- orthorhombic AuGa4PdSr2 (No. 38), gold-197 Mössbauer spectra: r²SCAN ΔE_Q(Au) 1.65 mm/s, electric field gradient (EFG) V_zz at gold nuclei 13.5 ×10²¹ V/m², Au-site field-gradient asymmetry parameter 0.98
- SrZrO3 (P4/mbm): r²SCAN polaron-renormalized hole effective mass 6.5 m_e
- orthorhombic zirconia (ZrO2) (No. 29), Ru_Zr defect, defect formation energy minimized over growth conditions: r²SCAN with HSE06 band edges defect formation energy at the valence band maximum (q = -4) 17.04 eV
- triclinic Cr4KSe8V (No. 2): r²SCAN absolute value of the nuclear quadrupole coupling constant of vanadium 8.24 MHz, highest ν_NQR(V) 1.75 MHz
- RhPd2Pt (P4/mmm): r²SCAN+SOC orbital moment per Rh atom (M ∥ c) 0.107 μB, orbital moment per Pd atom (M ∥ c) 0.035 μB, orbital moment per Pt atom (M ∥ c) 0.056 μB, m_L(Rh) with spins along the a direction 0.105 μB, m_L(Pd) with spins along the a direction 0.026 μB, m_L(Pt) with spins along the a direction 0.080 μB
- Fm-3m TiC(100) on P43212 SiO2(001): r²SCAN+rVV10 interfacial dipole energy -1.72 eV
- 2-manganese tetraphosphide, p-type carriers: HSE06+SOC maximum PF/τ at 300 K 17 ×10¹⁰ W/(m K² s), maximum PF/τ at 600 K 45 ×10¹⁰ W/(m K² s), maximum PF/τ at 900 K 63 ×10¹⁰ W/(m K² s)
- hexagonal Pt2ScZn3 (No. 191): r²SCAN electric field gradient (EFG) V_zz at platinum nuclei 7.60 ×10²¹ V/m², Pt-site field-gradient asymmetry parameter 0.00
- orthorhombic C2Ca6CoN7 (No. 18), at T = 300 K: r²SCAN lattice contribution to the thermal conductivity parallel to a 2.9 W/(m·K), phonon thermal conductivity along b 1.8 W/(m·K), lattice thermal conductivity along [001] 5.2 W/(m·K)
- C5H9N3S (P-1): r²SCAN+rVV10 shifted to the HSE06 gap Abbe number 10
- triclinic AuCu2F8 (No. 2): r²SCAN+U+rVV10 electronic density of states at the Fermi level N(E_F) 0.65 per eV per atom
- witherite (barium carbonate), at T = 300 K: r²SCAN κ_L 2.9 W/(m·K), isotopically pure lattice thermal conductivity 2.9 W/(m·K), lattice thermal conductivity at a crystallite size of 100 nm 2.3 W/(m·K), lattice thermal diffusivity 1.6 mm²/s, anharmonic linewidth/frequency (heat-capacity-weighted, %) 2.1; vs experiment: thermal conductivity 2.3 W/(m K) (polycrystal, 99% dense, 308 K, steady state)